DFT results

Formula & Space group & System & Functional & Result & expt. \\
\hline
W2C & P-31m & (11-20) surface, 5.2 Å film & HSEsol & calculated band gap 0.00 eV & bulk W2C (hexagonal): band gap 0 eV (a metal, no gap) \\
tetragonal Sc$_3$Rh$_2$Pt & No. 123 & - & SevenNet-0 (machine-learned potential) & elastic constant C44 27.41 GPa; Poisson's ratio (Hill average) 0.440; longitudinal speed of sound in a polycrystal 4.601 km/s; transverse speed of sound in a polycrystal 1.504 km/s; elastic Debye temperature 196.9 K & - \\
rhombohedral PdNi$_5$Te$_6$Se$_2$ & No. 160 & - & MACE-MPA-0 (machine-learned potential) & bulk modulus 76 GPa & - \\
orthorhombic La$_2$PtGe$_3$ & No. 25 & K$_{\mathrm{La}}$ (next to 8 Ge and 4 Pt), 1 in every 8 substituted & hybrid DFT (HSE06) & density of states within about 0.4 eV of the Fermi level 0.304 states/eV per atom & - \\
monoclinic Mg$_2$Si$_2$PAs$_3$ & No. 5 & Na$_{\mathrm{Mg}}$, 1 in every 8 substituted & HISS & calculated widest gap near the Fermi level 0.880 eV; calculated gap between filled and empty levels 0.872 eV; net spin moment of the cell 1 μB; largest spin moment on one atom 0.275 μB & - \\
alpha-Cu$_3$V$_2$O$_8$ & No. 2 & Te$_{\mathrm{V}}$, 1 in every 4 substituted & hybrid DFT (HSE06) & calculated widest gap near the Fermi level 2.114 eV; calculated gap between filled and empty levels 0.332 eV; net spin moment of the cell 5 μB; largest spin moment on one atom 0.741 μB & undoped Cu3V2O8 (P-1): band gap 2.18 eV (powder, diffuse reflectance) \\
BaCuO2 & P4/mmm & F substituting for O, 1 in 16 & DFT (PBEsol) & density of states within about 0.4 eV of the Fermi level 0.218 states/eV per atom & - \\
monoclinic Ti$_5$Mo$_3$C$_2$N$_2$ & No. 5 & P$_{\mathrm{C}}$ (next to 3 Mo and 3 Ti), 1 in every 6 substituted & hybrid DFT (HSE06) & substitution energy 1.84 eV & - \\